DFT results

trigonal ordered W₀.₅Mo₀.₅N [P3m1, trigonal] (-1.6% isotropic strain within the (0001) plane) was studied in PBE, where its volume per atom equals 9.9 Å³ per atom.
Within LDA, W2MoReSe8 [Pmm2] is found to have a volume per atom of 19.4 Å³ per atom.
Within SCAN, hexagonal SiO₂ [P6₃22, hexagonal] is found to have a volume per atom of 15.7 Å³ per atom. Experiment gives SiO2 (P3221) a volume of 12.55 Å³/atom (diffraction).
Within LDA, monoclinic ordered Sb₂S₁.₅Te₁.₅ [C2/m, monoclinic] is found to have a volume per atom of 28.2 Å³ per atom.
Within RPBE, trigonal CSi₅ [P3m1, trigonal] is found to have a volume per atom of 17.3 Å³ per atom.
trigonal ordered Cd₀.₅Zn₀.₅S [P3m1, trigonal] (+1% isotropic strain within the (0001) plane) was studied in PBEsol, where its volume per atom equals 22.2 Å³ per atom.
hexagonal TaBiSe₄ [P6̄m2, hexagonal] (-0.75% isotropic strain within the (0001) plane) was studied in PBE+D3(BJ), where its volume per atom equals 23.8 Å³ per atom.
SrCuOS [Pm] (-3% uniaxial strain along [100]) was studied in LDA, where its volume per atom equals 16.6 Å³ per atom.
Within MACE-MPA-0 (machine-learned potential), hexagonal MoHfN₂ [P6̄m2, hexagonal] (+0.8% isotropic strain within the (101̄0) plane) is found to have a volume per atom of 11.1 Å³ per atom.
orthorhombic PbPdEu [Pnma, orthorhombic] was studied in PBE+U, where its volume per atom equals 26.1 Å³ per atom.
cubic Ag₃Pt [Pm3̄m, cubic] was studied in PW91, where its volume per atom equals 17.1 Å³ per atom.
Within PBE, orthorhombic CuK₂As [Cmcm, orthorhombic] (under an applied pressure of 3 GPa) is found to have a volume per atom of 25.8 Å³ per atom.
Ba2LaCu3O7 [Pmmm] was studied in r2SCAN, where its volume per atom equals 13.8 Å³ per atom.
NaCl was studied in PBE, where its volume per atom equals 23.1 Å³ per atom. Experiment gives it a volume of 22.43 Å³/atom (298 K, diffraction).
ZnMnTe2 [Pmmm] (+0.75% biaxial strain in the (010) plane) was studied in LDA, where its volume per atom equals 21.8 Å³ per atom.
Within PBE, Hf2ZrSnO8 [Cmmm] (at 1.5 GPa) is found to have a volume per atom of 12.7 Å³ per atom.
Ru was studied in PBE, where its volume per atom equals 13.9 Å³ per atom. When it is measured, the volume is 13.55 Å³/atom (diffraction).
Within r2SCAN, wurtzite GeC is found to have a volume per atom of 11.9 Å³ per atom.
Within PET-MAD-S 1.6 (machine-learned potential), tetragonal Ta₂BiLiN₄ [I4̄m2, tetragonal] is found to have a volume per atom of 11.7 Å³ per atom.
rhombohedral ordered In₀.₆Ga₀.₄Sb [R3m, rhombohedral] (-0.75% isotropic strain within the (0001) plane) was studied in LDA, where its volume per atom equals 31.2 Å³ per atom.
orthorhombic Ru₄MoNb₃ [Pmmm, orthorhombic] (under an applied pressure of 5 GPa) was studied in r2SCAN, where its volume per atom equals 15.3 Å³ per atom.
orthorhombic TaAgRb₂S₄ [Fddd, orthorhombic] was studied in PBE, where its volume per atom equals 31.5 Å³ per atom. In experiments on it, the volume is 29.64 Å³/atom (diffraction).
Within PBEsol, hexagonal Sn₆Mn₆Y [P6/mmm, hexagonal] is found to have a volume per atom of 17.0 Å³ per atom.
Within r2SCAN, orthorhombic CuSiO₃ [Pmn2₁, orthorhombic] (under an applied pressure of 2 GPa) is found to have a volume per atom of 11.6 Å³ per atom. Measurements on CuSiO3 (R-3) at ambient pressure find a volume of 15.50 Å³/atom (diffraction).